crystal; space group; system; method; remark; result; experiment
CdHgZnSe3; Imm2; -; PET-OMat-S (machine-learned potential); -; "arithmetic mean of the Voigt and Reuss shear moduli 18.16 GPa; VRH-averaged elastic modulus E 48.24 GPa"; -
silica (SiO2); C2/c; -0.8% biaxial strain in the (010) plane; GGA-PBE; -; volume 15.2 Å3/atom; unstrained SiO2 (C2/c): volume = 17.22 Å³/atom (diffraction)
MnFeCo3Ni3; P4mm; +1% uniaxial strain along [110]; GGA-PBEsol; -; "average DOS within approximately ±0.2 eV of the Fermi level 1.192 states/eV per atom; spin polarization near the Fermi level -3.43 %; maximum site-projected spin moment 2.645 μB; elastic strain energy 0.820 meV atom⁻¹; σ (uniaxial, tension positive) 2.764 GPa"; -
CoRu; R-3m; -; GGA-PBEsol; "not the ground state; doubtful"; "spin polarization near the Fermi level 2.45 %; maximum site-projected spin moment 0.628 μB"; -
InAl5N6; Cm; -1% uniaxial strain along [100]; GGA-PBEsol; -; volume 11.2 Å3/atom; -
Sc2V; P-6m2; -; SevenNet-0 (machine-learned potential); -; lowest zone-centre optic mode frequency (negative when imaginary) -103.1 cm⁻¹; -
hexagonal InGaO3; P6_3/mmc; -; PW91; -; formation energy -1.73 eV/atom; -
RbLi2SrSe4; I4mm; -; PET-OMat-S (machine-learned potential); -; "arithmetic mean of the Voigt and Reuss shear moduli 15.60 GPa; VRH-averaged elastic modulus E 40.18 GPa; elastic constant C11 69.01 GPa; elastic constant C12 25.14 GPa; elastic constant C13 15.82 GPa; elastic constant C33 43.05 GPa"; -
Ga4SeS3; -; 2D sheet; r²SCAN; -; calculated electronic band gap 2.71 eV; -
Pb2BiNbO6; Amm2; +2% uniaxial strain along [001], other dimensions held; GGA-PBE; -; "elastic strain energy 0.071 meV atom⁻¹; σ (uniaxial, tension positive) 0.398 GPa"; -
β-yttrium disilicate; -; +0.75% biaxial strain in the (100) plane; GGA-PBE; -; calculated smallest direct gap 5.016 eV; -
FeCoNi2; Pmma; -0.8% biaxial strain in the (001) plane; GGA-PBE; -; total magnetic moment per atom 1.35 Bohr magnetons per atom; -
BaTlVO4; Pnma; -; PBE+U; -; formation energy -2.54 eV/atom; -
Pb3C2Ge; I-4m2; -; GGA-PBEsol; -; volume 23.3 Å3/atom; -
WTeO6; P4mm; -; GGA-PBE; doubtful; hole effective mass (harmonic mean over directions) 1.413 m_0; -
Zn2SnGeO6; R3; +1.5% biaxial strain in the (0001) plane, other dimensions held; r²SCAN; doubtful: it includes the strain energy of another functional's geometry; elastic strain energy 24.49 meV atom⁻¹; -
Ag6STeI2; C2; -0.75% uniaxial strain along [001]; GGA-PBE; -; electron effective mass m* 0.09 m_0; -
Mg4ZrSnO8; P2/m; -; GGA-PBEsol; -; static dielectric constant ε0 14.0; -
anatase TiO2; I41/amd; -; PBEsol+U; -; calculated electronic band gap 2.42 eV; band gap = 3.4 eV
HfMoN2; P-3m1; +0.75% uniaxial strain along [1-100]; SCAN; -; average DOS within approximately ±0.2 eV of the Fermi level 0.309 states/eV per atom; -
TiSi4C5; R3m; +2% biaxial strain in the (0001) plane, other dimensions held; GGA-PBE; -; calculated smallest direct gap 1.511 eV; -
Pb2NbZrO6; P4/mmm; -; MACE-MPA-0 (machine-learned potential); -; lowest zone-centre optic mode frequency (negative when imaginary) -123.3 cm⁻¹; -
BiSbSe2Te; -; 2D sheet, +2% uniaxial strain along a shortest lattice vector; PBE+D3(BJ); -; ionisation energy 5.57 eV; -
diamond (carbon); -; -; PBE0; -; calculated smallest direct gap 7.721 eV; smallest direct gap = 7.02 eV (diamond, single crystal, 295 K, reflectance)